| compound | symmetry | case | measured | method | result |
|---|---|---|---|---|---|
| bridgmanite (MgSiO₃) | Pnma, No. 62 | - | volume = 8.12 Å³/atom (diffraction) | rigid-ion Morse (force field) | mean atomic volume 8.7 Å^3/atom |
| Sr₂TiNbO₆ | P4/mmm, No. 123 | - | - | LDA | calculated energy band gap 0.00 eV |
| HfWO₅ | I4mm, No. 107 | 5 GPa | - | HSE06@PBE | calculated energy band gap 3.36 eV |
| rock-salt KF | - | - | shear modulus = 17 GPa (rocksalt), Young's modulus = 41 GPa, C11 = 65.6 GPa (single crystal, 300 K), C12 = 15 GPa (cubic, single crystal, 298 K), C44 = 12.52 GPa (single crystal, 300 K), Poisson's ratio = 0.28 | SevenNet-0 (machine-learned potential) | G_Hill 13.24 GPa; Hill Young's modulus EH 33.82 GPa; single-crystal elastic constant C11 48.81 GPa; single-crystal elastic constant C12 13.59 GPa; single-crystal elastic constant C44 10.92 GPa; Voigt-Reuss-Hill Poisson ratio ν_VRH 0.277 |
| HfZr2VO8 | Amm2 | - | - | r²SCAN | maximum spin magnetic moment on a single atom 1.030 μB |
| Ba₂ScTaO₆ | P4/mmm, No. 123 | - | - | MACE-MPA-0 (machine-learned potential) | G_Hill 90.90 GPa; Hill Young's modulus EH 226.1 GPa; single-crystal elastic constant C11 290.3 GPa; single-crystal elastic constant C12 90.57 GPa; single-crystal elastic constant C13 81.44 GPa; single-crystal elastic constant C33 242.4 GPa |
| ZrSiO₄ | P4̄2₁m, No. 113 | - | - | PBE | single-crystal elastic constant C11 278.1 GPa; single-crystal elastic constant C12 145.3 GPa; single-crystal elastic constant C13 143.6 GPa; single-crystal elastic constant C33 522.1 GPa |
| V₂Ag₅O₆ | P3̄1m, No. 162 | - | - | PBE+U | mean atomic volume 13.2 Å^3/atom |